DFT results

| Crystal | Symmetry | System | Method | Remark | Atomic volume [Å³/atom] | measured |
|---|---|---|---|---|---|---|
| ReMoO₆ | P4/mmm, tetragonal | - | PBEsol | - | 13.4 | - |
| Fe₂TeSe | P4mm, tetragonal | - | rVV10 | not the ground state | 20.5 | - |
| Pt₃PdSi₄ | Pmc2₁, orthorhombic | -1% uniaxial deformation along [100] | PBEsol | - | 14.8 | - |
| GaTa | Cmmm, orthorhombic | - | r2SCAN | - | 16.5 | - |
| Sc₄AlN₅ | R-3m, rhombohedral | - | PBEsol | - | 10.6 | - |
| ScInO₂Se | P2/m, monoclinic | under 20 GPa | AM05 | - | 14.2 | - |
| Au2HgSiTe4 | I-42m | - | LDA | - | 29.7 | - |
| Ti₂InN MAX phase | - | under 3 GPa | SevenNet-l3i5 (machine-learned potential) | - | 14.3 | - |
| Pb₂ZrHfO₆ | Pmm2, orthorhombic | - | PBEsol | - | 14.3 | - |
| Mo2SSe2Te | P3m1 | -1.5% biaxial strain in the (0001) plane | PET-MAD-S 1.6+D3(BJ) (machine-learned potential) | - | 20.5 | - |
| LiCrPBr | P3m1, trigonal | - | SevenNet-l3i5 (machine-learned potential) | - | 18.7 | - |
| Ge₄S₃Se | R-3m, rhombohedral | under 1.5 GPa | PET-OMat-S (machine-learned potential) | - | 20.3 | - |
| In5AlN3As3 | Cm | - | PBE | - | 20.7 | - |
| D022 Mn₃Ga | - | - | SevenNet-l3i5 (machine-learned potential) | - | 12.1 | - |
| bcc Fe | Im-3m | - | PBEsol | - | 11.0 | volume 11.73 Å³/atom (diffraction) |
| Zn5Se4Te | I-4m2 | +1% biaxial strain in the (100) plane | SevenNet-0 (machine-learned potential) | - | 25.0 | - |
| PbHgSe₂ | P-4m2, tetragonal | - | MS2 | - | 34.1 | - |
| rhombohedral lanthanum orthoferrite | - | - | CHGNet 0.3.0 (machine-learned potential) | - | 12.5 | LaFeO3 (Pnma): volume 12.11 Å³/atom (diffraction) |
| indium(III) phosphide | I4/mcm, tetragonal | - | PET-OMAD-S (machine-learned potential) | - | 20.1 | InP (F-43m): volume 25.41 Å³/atom (diffraction) |
| Sn₃SiC₄ | P-43m, cubic | - | PBEsol | - | 14.3 | - |
| ZrV4Nb3N8 | R3m | at 10 GPa | LDA | - | 9.2 | - |
| Li₄ScNbN₄ | P2/m, monoclinic | -3% uniaxial deformation along [100] | PET-MAD-S 1.6 (machine-learned potential) | - | 9.3 | - |
| chalcopyrite silver gallium telluride | - | - | PET-OMAD-S (machine-learned potential) | - | 30.0 | volume 29.51 Å³/atom (diffraction) |
| ScBi₂AlO₆ | R3, rhombohedral | - | PBE | - | 12.8 | - |